Simulation summary

crystal	symmetry	method	bulk modulus [GPa]	observed
triclinic MgNi3O7	P-1, #2	DFT (r2SCAN)	87	-
trigonal TiVGeSi3	P3112, #151	DFT (r2SCAN)	159	-
fluorite-type CuAl2	Fm-3m	DFT (r2SCAN)	108	CuAl2 (I4/mcm): bulk modulus = 117 GPa (powder, equation of state fit)
tetragonal Ba5Zr2Ti2NbN10	P4, #75	r²SCAN+rVV10	115	-
tetragonal NiS	P42/m, #84	DFT (r2SCAN)	128	NiS (NiAs type, P63/mmc): bulk modulus = 156 GPa (isothermal, powder XRD)
MoOF4	P4/n	DFT (r2SCAN)	11	-
trigonal LiIrSe2	P-3m1, #164	r²SCAN+rVV10	72	-
monoclinic SrThV2O6	P21/m, #11	r²SCAN+U	174	-
triclinic Sr2LaAgHf2Zr2O12	P1, #1	DFT (r2SCAN)	166	-
Ba2PtTe	Fm-3m	r²SCAN+rVV10	43	-
hexagonal Hf2IrAl3	P63/mmc, #194	DFT (r2SCAN)	162	-
orthorhombic Na2AuBi	Cmcm, #63	r²SCAN+rVV10	28	-
tetragonal Ti4Ru3	I4/mmm, #139	DFT (r2SCAN)	204	-
cubic CsK2Sb	-	r²SCAN+rVV10	16	-
AuBe2	I4/mmm	DFT (PBEsol)	157	-
tetragonal Y4AsSe3	P4/mmm, #123	DFT (r2SCAN)	83	-
rhombohedral Ge2TeSe	R-3m, #166	DFT (r2SCAN)	57	Ge2TeSe (alloy, R3m): bulk modulus = 43 GPa (synchrotron powder XRD in a diamond anvil cell)
V5WSi2	Pmn21	DFT (r2SCAN)	221	-
Rb2BaSnTe4	P21/c	r²SCAN+rVV10	17	-
CsTlZrTe2Se	P21/c	DFT (r2SCAN)	12	-
Li4Ta4Co4NiGe5	I-4	DFT (r2SCAN)	159	-
cubic Ta6InSb	Pm-3, #200	DFT (r2SCAN)	190	-
Ca3Mg2Hg3	P63/mcm	DFT (r2SCAN)	38	-
triclinic Ba3Al4O9	P-1, #2	DFT (r2SCAN)	84	-
orthorhombic W3O7N	Amm2, #38	DFT (r2SCAN)	211	-
tetragonal AgBi4Cu3O4Se4	P-42m, #111	r²SCAN+rVV10	89	-
rhombohedral BiZrTe3	R3m, #160	r²SCAN+D3	36	-
rock-salt MgS	Fm-3m, #225	DFT (r2SCAN)	80	bulk modulus = 78.9 GPa
Sc3MoN4	Pm-3m	DFT (r2SCAN)	230	-
monoclinic HfTiO4	P2/c, #13	DFT (r2SCAN)	200	HfTiO4 (columbite-type (alpha-PbO2), disordered cations, Pbcn): bulk modulus = 147 GPa (ceramic, 300 K, high-pressure x-ray diffraction)
monoclinic MnBeB3	Cm, #8	DFT (r2SCAN)	242	-
stibiotantalite (TaSbO4)	-	DFT (r2SCAN)	81	-